Calculated properties

Calculations on HgTe [P3221] with hybrid DFT (HSE06) yield a computed band gap of 0.83 eV. When HgTe (F-43m) is measured, the band gap is 0 eV (a semimetal, at an unstated temperature).

With HSE06@PBE, we obtain for PtZrS₄ [P2/m, no. 10] (-1% biaxial strain in the (100) plane) a computed band gap of 1.18 eV.

With DFT-PBEsol, we obtain for WSb2 [Pnnm] a volume of 22.6 Å³/atom.

With DFT (r2SCAN), we obtain for ordered PbHf₀.₅Ti₀.₅O₃ [P4mm, no. 99] (+1.5% biaxial strain in the (100) plane, other dimensions held) a computed smallest direct gap of 3.363 eV.

With hybrid DFT (HSE06), we obtain for ordered In₀.₅Ga₀.₅N [P3m1, no. 156] a computed smallest direct gap of 1.433 eV. In experiments on In0.5Ga0.5N (alloy, wurtzite, P63mc), the band gap is 1.75 eV (film, 295 K, optical absorption).

With DFT-PBE, we obtain for Ca2Mg4AsBi3 [Cm] (-1.2% uniaxial strain along [001]) a volume of 28.7 Å³/atom.

With DFT-PBE, we obtain for Ga₄Al₃As₇ [R3m, no. 160] a volume of 23.7 Å³/atom.

With DFT-PBEsol, we obtain for Co₉Fe [P6̄m2, no. 187] (+3% uniaxial strain along [1-100]) a density of states within about 0.2 eV of the Fermi level of 0.941 states/eV per atom, a spin polarisation near the Fermi level of -63.28 % and a largest spin moment on one atom of 2.481 μB.

With DFT-PBE, we obtain for LuScO₃ [P3m1, no. 156] a lattice constant a of 3.484 Å, a lattice constant c of 5.715 Å, a density of 7.404 g/cm³ and a mean distance to the nearest neighbour of 2.159 Å.

With DFT (r2SCAN), we obtain for Y2Sc3GaN6 [C2/m] a bulk modulus of 191 GPa.

With DFT-PBEsol, we obtain for rock-salt gadolinium monobismuthide (+1.6% biaxial strain in the (111) plane) a net magnetic moment of 3.49 μB/atom.

Calculations on La4CrIn [F-43m] with DFT-PBE yield a largest spin moment on one atom of 2.990 μB.